Calculated properties

## Li₂AuSb [F4̄3m], uniaxial [110] strain of -0.75%
SevenNet-l3i5 (machine-learned potential) results
volume: 18 Å³/atom
measured: unstrained Li2AuSb (F-43m): volume = 16.71 Å³/atom (diffraction)

## Ba₂GaO₃Br [P4/nmm], at a pressure of 6 GPa
DFT (r2SCAN) results
electron effective mass: 0.40 m_e

## V₂MoO₈ [Cmm2]
DFT (r2SCAN) results
volume: 13 Å³/atom
measured: volume = 13.18 Å³/atom (diffraction)

## Sc2MnAgC [P4/mmm]
DFT (r2SCAN) results
density of states within about 0.4 eV of the Fermi level: 0.478 states/eV per atom
largest spin moment on one atom: 3.367 μB

## ScSnO [P4/nmm]
DFT (r2SCAN) results
volume: 18 Å³/atom

## TaRuPt₄ [F4̄3m]
DFT (r2SCAN) results
density: 18.23 g/cm³
mean distance to the nearest neighbour: 2.722 Å
lattice constant a: 7.288 Å
mean distance from the Pt site to its 6 nearest neighbours: 2.577 Å

## Al₆S₂OSe₆ [Imm2]
GW (G0W0 from r2SCAN) results
theoretical band gap: 4.4 eV

## TiMo₂S₂Se₄ [P3m1]
rMS-RPBEl results
density of states within about 0.2 eV of the Fermi level: 0.241 states/eV per atom

## Mg5ZnSSe5 [R3]
DFT-PBEsol results
elastic constant C13: 37.75 GPa
elastic constant C33: 74.98 GPa
elastic constant C44: 15.21 GPa
Poisson's ratio (Hill average): 0.357
longitudinal speed of sound in a polycrystal: 4.646 km/s
transverse speed of sound in a polycrystal: 2.191 km/s

## Cr₈Al [I4/mmm]
PET-OMat-S (machine-learned potential) results
formation energy: 0.0 eV/atom

## Cu₁₀AlPt [P6̄2m], constrained to the Cu₁₀AlIn lattice
DFT-PBEsol results
reflectance at 589 nm: 68.06 %
extinction coefficient at 589 nm: 3.829
refractive index at 193 nm: 1.290
extinction coefficient at 193 nm: 1.703

## V₃Cr₅ [Im3̄m]
RPA@PBEsol results
remark: doubtful: it includes the strain energy of another functional's geometry
formation energy: -0.1 eV/atom

## IrPdGe [P4/nmm], (100) biaxial strain, ε = +2%
DFT-PBEsol results
volume: 16 Å³/atom

## RaSrSTe [R3m]
hybrid DFT (HSE06) results
volume: 37 Å³/atom

## AgAuCu3In [P-3m1], P-3m1 order with 100% unlike pairs
HISS results
density of states within about 0.4 eV of the Fermi level: 0.231 states/eV per atom

## PbCu₃Te₂Se₂ [Fmm2]
DFT (LDA) results
remark: doubtful: it includes the strain energy of another functional's geometry
formation energy: -0.1 eV/atom

## Ta3W2 [I4/mmm]
PET-MAD-S 1.6 (machine-learned potential) results
elastic constant C44: 65.26 GPa
Poisson's ratio (Hill average): 0.352
longitudinal speed of sound in a polycrystal: 3.736 km/s
transverse speed of sound in a polycrystal: 1.786 km/s
elastic Debye temperature: 232.2 K
measured: Ta0.60W0.40 (alloy, A2 (bcc), Im-3m): Debye temperature = 291 K (calorimetric, low-temperature limit)

## NaSb₃O₄Br₂ [Amm2]
DFT (LDA) results
hole mass (harmonic mean over directions): 0.790 m_e

## Hf₃Si₃N₈ [R3]
PET-OMat-S (machine-learned potential) results
bulk modulus: 162 GPa

## Ag₂Au₆GeSb [C2]
DFT-PBEsol results
volume: 18 Å³/atom

## K₆Fe₂O₅ [Cm], uniaxial [001] strain of +1.6%, laterally clamped
PBEsol+DMFT results
largest lasting moment of a d shell in the paramagnet: 3.816 μB
largest instantaneous moment of a d shell: 3.873 μB

## Pb2YSbO6 [Fm-3m], on the lattice of Ba2YSbO6
DFT-PBEsol results
remark: doubtful
hole mass (harmonic mean over directions): 1.677 m_e

## B1 YSe
DFT (r2SCAN) results
lattice constant a: 5.760 Å
density: 5.836 g/cm³
mean distance to the nearest neighbour: 2.880 Å
shortest distance from Y to another atom: 2.880 Å
measured: a = 5.75 Å (diffraction)

## Sr2HfPtO6 [Fm-3m], at 10 GPa
DFT (r2SCAN) results
remark: doubtful
electron effective mass: 0.43 m_e